Calculated properties

With HSE06, we obtain for trigonal Zn₃Cd₃SSe₅ (#156) a theoretical band gap of 1.70 eV.
Calculations on trigonal Al₃Sc₂BN₆ (#156) with PBE yield a theoretical band gap of 2.49 eV.
Calculations on rhombohedral LiInH₂F₂ (#160) (at 8 GPa) with r2SCAN yield a theoretical band gap of 2.67 eV.
With LDA, we obtain for an atomically thin sheet of ZrHfS₄ (under an in-plane biaxial strain of -2%) a theoretical band gap of 0.72 eV.
With B3LYP, we obtain for rhombohedral GaInSeTe (#160) (ε_biax = +1.5% in the (0001) plane) (remark: doubtful: the step to a band edge, which was taken from another method's bands, may not hold here) a theoretical band gap of 0.32 eV.
With LDA, we obtain for monoclinic Sn₄CuAu₃ (#10) (-3% [001] uniaxial strain) a theoretical band gap of 0.00 eV.
Calculations on ScAlN2 (P4/mmm) with PBEsol yield a theoretical band gap of 0.58 eV.
With rSCAN, we obtain for tetragonal AlScLa₂O₆ (#87) (ε_biax = +2% in the (001) plane) a theoretical band gap of 4.08 eV.
Calculations on cubic MoPbSr₂O₆ (#225) (at 4.5 GPa) with r2SCAN yield a theoretical band gap of 0.38 eV.
With PBE, we obtain for monoclinic InCuTe₂ (#12) (ε_biax = -0.5% in the (100) plane) a theoretical band gap of 0.00 eV. In the lab, unstrained InCuTe2 (I-42d) shows a band gap of 1.0 eV.
Calculations on cubic double perovskite TaBiBa₂O₆ (ε_biax = +1.6% in the (001) plane) with PBE yield a theoretical band gap of 2.71 eV. As measured, TaBiBa2O6 (R-3) has a band gap of 3.2 eV (film, 40 nm, optical absorption).
With r2SCAN, we obtain for O3-CrNaO₂ (constrained to the NaMoO₂ lattice) a theoretical band gap of 1.93 eV.
Calculations on orthorhombic TiBaTe₂H₂ (#25) (ε_biax = +0.75% in the (100) plane) with SCAN yield a theoretical band gap of 0.31 eV.
With PBE, we obtain for ScCd3C (Pm-3m) a theoretical band gap of 0.00 eV.
Calculations on tetragonal MoW₂Ta₂ (#107) (ε_biax = +1% in the (001) plane) with PBE yield a theoretical band gap of 0.00 eV.
With B3LYP, we obtain for LuAl2GaO6 (R3) a theoretical band gap of 6.22 eV.
Calculations on orthorhombic Cd₃PSb (#67) with LDA yield a theoretical band gap of 0.00 eV.
With PBE, we obtain for β-Sn₃N₄ (-1.5% [112̄0] uniaxial strain) a theoretical band gap of 0.00 eV. Experiment gives unstrained Sn3N4 (γ, spinel, Fd-3m) a band gap of 1.6 eV (direct, approximate).
With WC, we obtain for hexagonal NiTi (#187) (constrained to the TiCu lattice) a theoretical band gap of 0.00 eV. As measured, unstrained NiTi (austenite, Pm-3m) has a band gap of 0 eV (metallic, no gap).
With HSE06@PBE, we obtain for Mg2ZnO3 (P-3m1) (+0.8% uniaxial strain along [1-100]) a theoretical band gap of 4.96 eV.
Calculations on hexagonal Pt₂Co₅SiGe₃ (#187) (at 6 GPa) with r2SCAN yield a theoretical band gap of 0.00 eV.
Calculations on hexagonal PbAgSi (#194) with PBEsol yield a theoretical band gap of 0.00 eV.
Calculations on monoclinic SnMg₂Li (#8) (applied [100]–[010] shear of +4.5%) with LDA yield a theoretical band gap of 0.00 eV.
With HSE06, we obtain for cubic WNiCa₂O₆ (#225) a theoretical band gap of 3.44 eV.